Zr2NbAu [P4/mmm]
functional: LDA
remark: without LO-TO splitting
top zone-centre optical mode: 211 cm-1

triclinic RbLi2BiBr3Cl3 [P1, No. 1], +0.5% biaxial strain in the (100) plane
functional: GW (G0W0@r²SCAN)
calculated bandgap energy: 5.74 eV

monoclinic Gd3KNa2S6 [C2/m, No. 12]
functional: r2SCAN
lowest optical-branch frequency at the BZ center (negative for an imaginary mode): 77.06 cm-1

monoclinic Cs4Sn4Br5Cl7 [Pm, No. 6]
functional: PBEsol
electron effective mass m*: 0.82 m0

tetragonal Rb2K2Na4SeS3 [I4mm, No. 107]
functional: LMBJ
remark: doubtful
hole effective mass (harmonic mean over directions): 2.342 m0

CaHg2 [Imma]
functional: PET-OMat-S (machine-learned potential)
remark: without LO-TO splitting
top zone-centre optical mode: 175 cm-1

tetragonal Hf2Al [I4/mmm, No. 139]
functional: LDA
bulk modulus B: 124 GPa

Sb2S3 [P-3m1]
functional: B3LYP
calculated bandgap energy: 1.53 eV
experiment: Sb2S3 (orthorhombic stibnite, Pnma): band gap = 1.7 eV (single crystal, optical absorption)

trigonal Pb2CdS2Se [P3m1, No. 156]
functional: PET-MAD-S 1.6 (machine-learned potential)
volume: 25.3 Å^3/atom

orthorhombic Cs4Zn2SnSi [Amm2, No. 38]
functional: r2SCAN
electron effective mass m*: 0.47 m0

triclinic P4SeS [P-1, No. 2]
functional: r²SCAN+D3(BJ)
density ρ: 3.199 g/cc
average distance from each atom to its closest neighbor: 2.215 Å
a-axis length: 6.218 Å
lattice constant b: 6.222 Å
lattice parameter c: 7.608 Å
average distance d_avg from Se to the 2 nearest atoms: 2.323 Å

orthorhombic AgAl3 [Pmmm, No. 47]
functional: PBEsol
N(E) within ~0.2 eV of E_F: 0.325 states/eV per atom
Hill shear modulus: 29.11 GPa
Young's modulus E in the Hill approximation: 78.99 GPa
ν_H: 0.357
isotropic aggregate V_P: 5.220 km s⁻¹
v_t (polycrystal): 2.463 km s⁻¹

Pd2CuAl [P4/mmm]
functional: PBEsol
N(E) within ~0.2 eV of E_F: 0.181 states/eV per atom
⟨v_F⟩: 7.150 10⁵ m/s
Drude plasma energy ħω_p averaged over directions: 4.686 eV
ω_p (basal plane): 4.105 eV
Drude plasma energy ħω_p along the c axis: 5.673 eV
(ρλ)_avg over directions: 18.28 10⁻¹⁶ Ω m²

monoclinic AuGaSe2O8 [C2/m, No. 12]
functional: HSE12s
volume: 15.7 Å^3/atom

rhombohedral Rb4ZnSb2 [R-3m, No. 166]
functional: r2SCAN
calculated minimum direct band gap: 1.240 eV

cubic TaNbMoNi [F-43m, No. 216], on the lattice of TaNbMoRh
functional: WC
net magnetization: 0.00 μ_B/atom

B2PN [P-4m2]
functional: PBEsol
ΔH_f: -0.38 eV atom⁻¹

3R-WSe2 [R3m], +0.5% biaxial strain in the (0001) plane
functional: r²SCAN+D3(BJ)
calculated minimum direct band gap: 1.630 eV
experiment: unstrained WSe2 (2H, P63/mmc): smallest direct gap = 1.73 eV

orthorhombic CsRb2MgI5 [Immm, No. 71]
functional: r2SCAN
electron effective mass m*: 0.43 m0

BaCu2SiSe2Te2 [C2]
functional: rev-vdW-DF2
electron effective mass m*: 0.52 m0

cubic CuPd2In [Fm-3m, No. 225], on the lattice of HfPd2In
functional: r2SCAN
N(E) within ~0.2 eV of E_F: 0.424 states/eV per atom
⟨v_F⟩: 8.083 10⁵ m/s

cubic CaIn2O4 [Fd-3m, No. 227]
functional: LDA
ν_H: 0.372
isotropic aggregate V_P: 5.834 km s⁻¹
v_t (polycrystal): 2.631 km s⁻¹
Debye temperature from elastic wave velocities: 366.3 K

monoclinic AlGa11 [Cm, No. 8]
functional: r²SCAN+SOC
remark: doubtful: the cell and its end members may not have kept one structure
mixing energy relative to Ga and Al in the R-3m structure: -2.836 meV atom⁻¹

monoclinic PbZnSe2 [Cm, No. 8]
functional: BEEF-vdW
hole effective mass (harmonic mean over directions): 0.447 m0

monoclinic Cu2Al2SeTe3 [C2, No. 5]
functional: HSE06
average distance d_avg from Cu to the 4 nearest atoms: 2.570 Å

wurtzite BAs [P63mc, No. 186]
functional: GFN1-xTB (tight binding)
calculated minimum direct band gap: 2.582 eV
experiment: BAs (F-43m): smallest direct gap = 4.12 eV (298 K, ellipsometry)

cubic ScNiCuZn [F-43m, No. 216]
functional: PET-OMat-S (machine-learned potential)
ΔH_f: -0.32 eV atom⁻¹

triclinic Mg6SO3Se2 [P1, No. 1], at 6 GPa
functional: r2SCAN
static k value: 10.5

orthorhombic Sc3IrGaAl2Ge2 [Amm2, No. 38]
functional: MN15-L
N(E) within ~0.2 eV of E_F: 0.252 states/eV per atom

orthorhombic La2SeSCl2 [Pmn21, No. 31]
functional: optB88-vdW
ΔH_f: -2.66 eV atom⁻¹

orthorhombic GeSi3 [Pmmn, No. 59], -1.5% biaxial strain in the (001) plane
functional: r2SCAN
calculated bandgap energy: 0.56 eV

cubic Sc2AgSn [Fm-3m, No. 225], on the lattice of Y2AgSn
functional: HSE06
calculated bandgap energy: 0.00 eV